Computed values

We ran DFT-PBEsol on ordered PtNiGe0.5Si1.5 (Pm, #6) (-0.8% biaxial strain in the (001) plane) and found that its volume per atom is 14 Å3/atom. We ran DFT-PBEsol on CdMgS2 (P3m1) and found that its calculated smallest valence-to-conduction band gap at the same k-point is 1.717 eV. In experiments on unstrained CuI (F-43m), the band gap is 2.95 eV (298 K). We ran DFT (LDA) on γ-copper monoiodide (F-43m, #216) (-1.5% biaxial strain in the (111) plane) and found that its calculated band-gap energy is 1.1 eV. Experiment gives unstrained LiI (Fm-3m) a static permittivity of 16.85. When hexagonal lithium iodide (+2.4% biaxial strain in the (0001) plane, other dimensions held) is calculated with DFT-PBE, the static dielectric constant κ is 6. In the lab, unstrained ZrOS (cubic, P213) shows a = 5.7 Å and a density of 4.87 g/cm³. We ran DFT-PBE on cubic zirconium oxide sulfide (+1.5% uniaxial strain along [111]) and found that its a-axis lattice constant is 5.760 Å, its density ρ is 4.842 g/cm^3, its mean nearest-neighbour distance is 2.261 Å, its shortest O–neighbor distance in the first coordination shell is 2.094 Å, its longest O–neighbour distance in the first coordination sphere is 2.112 Å and its mean transverse strain ε_trans is -0.470 %. We ran AM05 on TaPtSe4 (P2/m, #10) (remark: doubtful: it includes the strain energy of another functional's geometry) and found that its E_form is -0.4 eV per atom. We ran PET-OMAD-S (machine-learned potential) on ordered HgS0.625Se0.375 (P3m1, #156) (-0.8% uniaxial strain along [0001]) and found that its volume per atom is 27 Å3/atom. When Au3Ag4In5 (Cm, #8) (-1.5% biaxial strain in the (010) plane) is calculated with optB88-vdW (remark: doubtful), the ΔE vs. the undeformed cell is 3.451 meV/atom. When Zr4Co7Ge6 (Im-3m, #229) is calculated with PW91, the density of states within about 0.4 eV of the Fermi energy is 0.501 states/eV per atom. When lead metagermanate (PbGeO3) (R32, #155) is calculated with DFT-PBE, the hole effective mass (harmonic mean over directions) is 0.811 m0, the Voigt–Reuss–Hill shear modulus is 40.80 GPa, the E_Hill is 110.6 GPa, the stiffness matrix element C11 is 195.8 GPa and the stiffness matrix element C12 is 108.8 GPa. We ran DFT-PBE on tetragonal calcium titanium trioxide perovskite (+2.4% biaxial strain in the (001) plane) and found that its ΔE vs. the undeformed cell is 11.22 meV/atom and its mean in-plane normal stress in the tension-positive convention is 6.567 GPa. We ran DFT-PBEsol on ordered Sn0.5Ge0.25Si0.25O2 (Cmmm, #65) (+1.2% uniaxial strain along [001]) and found that its volume per atom is 10 Å3/atom. When KNaGe7 (P3m1, #156) is calculated with DFT-PBE, the E_form is 0.0 eV per atom. When ordered FeS0.25Te0.75 (Pmm2, #25) (+1% biaxial strain in the (100) plane) is calculated with BLYP (remark: doubtful: it relaxed to a cell whose proportions differ from the given one's by over 8%), the volume per atom is 25 Å3/atom. We ran DFT-r2SCAN on Mo3Ru6Ni (P3m1, #156) (+1.5% uniaxial strain along [1-100]) and found that its calculated band-gap energy is 0.0 eV. We ran DFT-PBE on Cs2Pt3S2Se2 (Fmm2) (+2% biaxial strain in the (001) plane) and found that its hole effective mass (harmonic mean over directions) is 1.292 m0, its ΔE vs. the undeformed cell is 5.794 meV/atom and its mean in-plane normal stress in the tension-positive convention is 1.512 GPa. We ran DFT-PBE on TaW2ReS8 (P-6m2, #187) (remark: doubtful: it includes the strain energy of another functional's geometry) and found that its E_form is -0.8 eV per atom. We ran DFT-PBEsol on a 2D slab of HfPtS2Te2 (+1% uniaxial strain in its plane, at right angles to a shortest lattice vector) (remark: doubtful) and found that its shortest Te–neighbor distance in the first coordination shell is 2.638 Å. When B6P5As (Cm) is calculated with DFT-PBEsol, the E_form is -0.4 eV per atom. We ran DFT-r2SCAN on MnVS4 (Cmmm) (remark: doubtful) and found that its density of states within about 0.2 eV of the Fermi energy is 0.448 states/eV per atom, its spin polarization ratio near the Fermi energy is -45.93 % and its maximum local spin moment is 2.382 Bohr magnetons. When a sheet of ZrMoS4 (+3.6% biaxial strain in its plane) is calculated with PET-OMat-S (machine-learned potential), the ΔE vs. the undeformed cell is 31.39 meV/atom and the mean in-plane stress (σxx + σyy)/2 (negative in compression) is 3.865 N/m. Experimentally, unstrained PbTe (Fm-3m) has a volume of 33.73 Å³/atom (diffraction). When altaite (lead monotelluride) (+1% uniaxial strain along [001]) is calculated with DFT-PBE, the volume per atom is 36 Å3/atom. We ran PET-OMat-S (machine-learned potential) on PbCaFeTaO6 (F-43m, #216) (at 3 GPa) and found that its volume per atom is 12 Å3/atom. When PbSi5Ge6 (Cm, #8) is calculated with DFT-HSE06, the calculated smallest valence-to-conduction band gap at the same k-point is 0.531 eV. We ran DFT (LDA) on LaYSc2O6 (Cm, #8) (+1.5% uniaxial strain along [100]) and found that its hole effective mass (harmonic mean over directions) is 1.678 m0, its ΔE vs. the undeformed cell is 1.317 meV/atom and its uniaxial tensile stress (negative in compression) is 2.174 GPa. Measurements on unstrained Si2N2O (Cmc21) find a volume of 11.70 Å³/atom (diffraction). We ran DFT-PBEsol on sinoite (disilicon dinitride oxide) (+1% uniaxial strain along [001]) and found that its volume per atom is 12 Å3/atom. We ran GFN1-xTB (tight binding) on ordered Zr0.25Ti0.75O2 (C222, #21) (-3% uniaxial strain along [001]) and found that its volume per atom is 11 Å3/atom. We ran SevenNet-l3i5+D3(BJ) (machine-learned potential) on GaAl5N6 (R3) and found that its volume per atom is 11 Å3/atom. When GaAlO3 (Cm, #8) (+1% biaxial strain in the (001) plane) is calculated with DFT-PBEsol, the longest O–neighbour distance in the first coordination sphere is 2.096 Å and the strain perpendicular to the (001) plane is -0.572 %. We ran PBE+U on Gd2Rh9B6 (P6/mmm) and found that its net magnetization is 0.8 μB/atom. We ran LDA (VWN) on HfV (P-6m2, #187) (at 5 GPa) and found that its density of states within about 0.2 eV of the Fermi energy is 1.568 states/eV per atom, its average vF is 2.260 10⁵ m/s, its spin polarization ratio near the Fermi energy is 24.34 % and its maximum local spin moment is 0.770 Bohr magnetons. When Fe3NiSi (P213, #198) (+1.2% biaxial strain in the (001) plane) is calculated with DFT-PBEsol, the volume per atom is 11 Å3/atom.